Computed values

| crystal | symmetry | case | observed | theory | remark | result |
|---|---|---|---|---|---|---|
| Mg4S2SeTe | P3m1 | - | - | BLYP | doubtful: it includes the strain energy of another functional's geometry | energy of formation -1.40 eV/atom |
| Cd5S2Se2Te | I-4m2, tetragonal | -1.5% uniaxial strain along [001] | - | DFT-PBEsol | - | lowest optical phonon at the zone centre (negative if imaginary) 29.38 cm⁻¹ |
| W2ReMoO8 | - | sheet, -0.75% biaxial strain in its plane | - | DFT-PBEsol | - | density of states within about 0.2 eV of the Fermi level 0.383 states/eV per atom; energy relative to the unstrained cell 2.708 meV/atom; mean in-plane stress, positive in tension -2.353 N/m |
| WMo5 | P4/mmm | -0.8% uniaxial strain along [001] | - | DFT (r2SCAN) | - | density of states within about 0.2 eV of the Fermi level 0.485 states/eV per atom |
| wurtzite-derived MgGeN2 | - | +1.5% uniaxial strain along [001], other dimensions held | MgGeN2 (Pna21): band gap 4.28 eV (film, optical transmittance) | HSE06@PBE | - | theoretical smallest direct gap 4.022 eV |
| ZnO | - | +3% biaxial strain in the (0001) plane, other dimensions held | - | DFT-PBEsol | - | mean distance to the nearest neighbour 2.012 Å; shortest distance from O to its first shell of neighbours 2.012 Å; longest distance from O to its first shell of neighbours 2.012 Å |
| LaLuAl2O6 | I-42m, tetragonal | +2% biaxial strain in the (001) plane | - | DFT-PBEsol | - | energy relative to the unstrained cell 7.872 meV/atom; mean in-plane stress, positive in tension 6.190 GPa |
| GeSb2Se2Te2 | - | sheet | - | rVV10 | - | mean in-plane Young's modulus of the sheet 75.97 N/m |
| Co4SnP | P-6m2, hexagonal | at 16 GPa | - | DFT-PBE | - | net moment 0.00 μB/atom |
| TaWN2 | P3m1 | -1% uniaxial strain along [0001] | - | DFT-PBE | - | volume 12.6 Å³/atom |
| anatase-type ZrO2 | I41/amd | -1.5% biaxial strain in the (001) plane | unstrained ZrO2 (baddeleyite, P21/c): size of the birefringence 0.07 (single crystal, at 589 nm); unstrained ZrO2 (phase not stated): electronic permittivity 4.8 (refractive index squared), refractive index 2.14 (at 760 nm) | DFT-PBEsol | - | lowest optical phonon at the zone centre (negative if imaginary) 98.46 cm⁻¹; mean electronic relative permittivity 4.462; long-wavelength refractive index (mean over directions) 2.112; birefringence (extraordinary less ordinary index) -0.052 |
| Hf3NbS8 | I-42m | - | - | DFT-PBEsol | - | volume 19.6 Å³/atom |
| AlB4N5 | R3m, rhombohedral | - | - | GFN1-xTB (tight binding) | - | bulk modulus 292 GPa |
| HfZr3S8 | P1, triclinic | -0.8% uniaxial strain along [100] | - | GFN1-xTB (tight binding) | - | volume 21.1 Å³/atom |
| InNiSb2 | P-4m2 | - | - | DFT-PBE | doubtful: it includes the strain energy of another functional's geometry | energy of formation 0.07 eV/atom |
| TaNbP2 | Pmmn, orthorhombic | - | - | r²SCAN+rVV10 | - | density of states within about 0.2 eV of the Fermi level 0.565 states/eV per atom |